First-principles data

Ga2Al2P3As [Amm2], +3.6% shear strain between [001] and [010] by DFT (PBEsol) -> computed E_gap 1.12 eV
hexagonal W3AlC2 [P6_3/mmc, No. 194] by r²SCAN+rVV10 -> computed E_gap 0.00 eV
InGaS3 [P63/mmc] by hybrid DFT (HSE06) -> computed E_gap 0.90 eV [observed: InGaS3 (P61): band gap = 2.73 eV (imaging spectroscopic ellipsometry)]
CoF2 [P42/mnm], -0.8% biaxial strain in the (001) plane by HSE03 -> computed E_gap 4.48 eV
rutile-type NiF2 by hybrid DFT (HSE06) -> computed E_gap 5.94 eV [observed: band gap = 9.0 eV]
InScO3 [Cm], on the lattice of InGaO3 by DFT (PBEsol) -> computed E_gap 2.27 eV
perovskite-type RbNbO3 [Amm2, No. 38], -4.5% equibiaxial strain in (001), other strain components zero by DFT (PBE) -> computed E_gap 2.80 eV
monoclinic Pt2PdNiSi4 [Pm, No. 6], +2% (100) biaxial strain by DFT (r2SCAN) -> computed E_gap 0.00 eV
rhombohedral Pb4Sn3Se7 [R-3m, No. 166], +2% (0001) biaxial strain by vdW-DF -> computed E_gap 0.31 eV
hexagonal AuAg3 [P6_3/mmc, No. 194] by PBE+D4 -> computed E_gap 0.00 eV
tetragonal Mg2HfSnO6 [I4/m, No. 87] by DFT (PBE) -> computed E_gap 2.12 eV
trigonal TiSiC2 [P3m1, No. 156], +0.8% (0001) biaxial strain by DFT (LDA) -> computed E_gap 0.73 eV